crystal & method & V/N [Å³/atom] & lab value \\
\hline
tetragonal CdP$_{2}$ & DFT-r2SCAN & 23.4 & volume 23.04 Å³/atom (diffraction) \\